DFT results

* Si₃C in Imm2, no. 44: GFN1-xTB (tight binding) density of states within about 0.4 eV of the Fermi energy 0.146 states/eV per atom
* Ga6AlInO12 in P1: DFT-PBEsol (remark: doubtful: the cell and its end members may not have kept one structure) ΔE_mix vs. Cm Ga₃AlO₆ and Cm Ga₃InO₆ -5.274 meV/atom
* NbS₂ (niobium(IV) sulfide) in R3̄m, no. 166, 2D slab, 2L: PBE+D3(BJ) ⟨dNN⟩ 2.468 angstrom, thickness excluding van der Waals radii 9.075 angstrom, average interlayer spacing 5.968 angstrom
* ZnZrI₆ in R3, no. 146, neutral I interstitial, cell size N_atoms = 32: PBE+D3(BJ) maximum host-atom displacement 1.293 angstrom
* Hf₂Si (dihafnium silicide) in I4/mcm, no. 140: DFT (LDA) density of states within about 0.2 eV of the Fermi energy 0.406 states/eV per atom
* Th₂Cu, (101)-oriented slab, approx. thickness 9 Å, Ag instead of the outermost Cu: DFT (LDA) work function φ 3.67 eV
* (110) rock-salt cadmium(II) telluride surface in Fm3̄m, no. 225, 6.4 Å thick film: DFT (LDA) density of states within about 0.2 eV of the Fermi energy 0.463 states/eV per atom
* K₆Si₂O₇ in P2₁/c, no. 14, neutral O vacancy (site 4 of 4), 30-atom host supercell, chemical potentials taken from the elemental phases: DFT-PBE formation enthalpy 5.66 eV
* BaSrNb₂O₆ in Fm3̄m, no. 225, Y-on-Sr substitution, 1 in every 4 substituted: PET-OMat-S (machine-learned potential) substitution energy 1.19 eV
* (010) α-divanadium pentoxide surface in Pmmn, no. 59, 17.4 Å thick film: DFT (r2SCAN) ⟨dNN⟩ 1.698 angstrom, height difference between the highest and lowest nuclei in the film 15.97 angstrom, smallest interatomic separation 1.590 angstrom
* (0001) Sn₃Bi₂ surface in P3̄m1, no. 164, 14.0 Å thick film: r2SCAN+SOC (remark: doubtful: it includes the strain energy of another functional's geometry) surface energy per unit area 0.13 J m⁻²
* (101̄0) ZrTaC₂ surface in R3̄m, no. 166, 4.6 Å thick film: PET-OMat-S (machine-learned potential) surface energy per unit area 3.45 J m⁻²
* CuGaBr₄ in P2/m, no. 10, 2D slab, 3L: PBE+D3(BJ) VBM depth below vacuum 5.18 eV
* HfSn₃S₈ in Cm, no. 8, neutral S vacancy (site 1 of 8), 24-atom host supercell, chemical potentials taken from the elemental phases: r2SCAN+D3(BJ) formation enthalpy 2.12 eV
* InAlN2 in Pmn21: PBEsol+D3 calculated bandgap energy 1.08 eV; vs experiment: Al0.5In0.5N (alloy, wurtzite, P63mc): optical gap = 2.56 eV (film, sputtered on sapphire, degenerate n-type 10^20-10^21 cm-3, Burstein-Moss shifted)
* β-gallium monoselenide in P6₃/mmc, no. 194, 2D slab, 4L: DFT (LDA) VBM depth below vacuum 5.45 eV; vs experiment: GaSe (P-6m2): ionisation energy = 5.4 eV (ultraviolet photoemission in ultrahigh vacuum)
* (100) TiGeSi surface in Fdd2, no. 43, 3.7 Å thick film: DFT (r2SCAN) surface energy per unit area 1.63 J m⁻²
* BiF₅ (bismuth(V) fluoride) in I4/m, no. 87: HSE06@PBE calculated HOMO-LUMO energy gap ΔEHL 3.981 eV
* In₃AlP₃As in R3m, no. 160, neutral P vacancy, cell size N_atoms = 32: DFT-PBEsol (remark: doubtful: the moment doesn't fit the electron count, so bands are partly filled on this k-mesh) calculated widest gap in the density of states around EF 0.497 eV, calculated HOMO-LUMO energy gap ΔEHL 0.000 eV
* Ge₂CO₂ in I4̄m2, no. 119, 2D slab, 5L: r2SCAN+D3(BJ) cleavage energy Ecl 0.47 J m⁻²
* (110) 3C-carborundum surface, film thickness: 10.8 Å, termination: H: DFT-PBE E_surf with the bulk solid and H₂ molecules as reference states -0.113 J m⁻²
* AgCuAl in Imm2, no. 44, neutral Cu vacancy, cell size N_atoms = 27: DFT-PBEsol density of states within about 0.4 eV of the Fermi energy 0.246 states/eV per atom
* (001) SC16 gallium monoarsenide surface in Pa3̄, no. 205, 10.6 Å thick film: DFT (LDA) (remark: doubtful: it includes the strain energy of another functional's geometry) surface energy per unit area 0.68 J m⁻²; vs experiment: GaAs (F-43m): surface energy = 0.73 J/m² (single crystal, (110) face, indentation bend fracture)
* YCuAsP in P4/nmm, (100) surface, 3.8 Å film: DFT-PBEsol calculated bandgap energy 0.00 eV
* (001) diamond-cubic germanium surface in Fd3̄m, no. 227, film thickness: 5.7 Å, termination: H: MS2 VBM depth below vacuum 5.33 eV
* InAlAsBi in R3m, (11-20) surface, 20.1 Å film: DFT-PBE E_vac − E_CBM 4.36 eV
* GaAl3O6 in R3, Ge substituting for Ga, 1 in 4: HSE03 calculated widest gap in the density of states around EF 4.109 eV, calculated HOMO-LUMO energy gap ΔEHL 1.106 eV, total magnetization of the cell 1 μ_B, highest spin moment of any atom 0.222 μ_B; vs experiment: GaAl3O6 (alloy, R-3c): band gap = 7.88 eV (film, XPS energy-loss onset)
* InSb (indium monoantimonide) in Pmmn, no. 59: DFT-PBE cell length a 4.360 angstrom, lattice parameter b 6.032 angstrom, lattice parameter c 4.387 angstrom, theoretical density 6.810 g cm⁻³, ⟨dNN⟩ 3.053 angstrom, smallest interatomic separation 3.053 angstrom; vs experiment: InSb (zincblende, F-43m): density = 5.7751 g/cm³ (300 K)
* alpha-anhydrous cadmium sulfate in Pmn2₁, no. 31: hybrid DFT (HSE06) calculated bandgap energy 5.00 eV
* (110) ZB indium monophosphide surface, 4.2 Å thick film: DFT-PBE VBM depth below vacuum 5.35 eV; vs experiment: ionisation energy = 5.69 eV ((110) face, photoelectric threshold)
* Ca₂SnGe in Amm2, no. 38: DFT (r2SCAN) density of states within about 0.2 eV of the Fermi energy 0.421 states/eV per atom, average vF 4.125 10⁵ m/s
* C15 ZrMo₂, neutral Mo vacancy, 24-atom cell, Mo-rich growth conditions: DFT (LDA) (remark: doubtful: it includes the strain energy of another functional's geometry) formation enthalpy 3.90 eV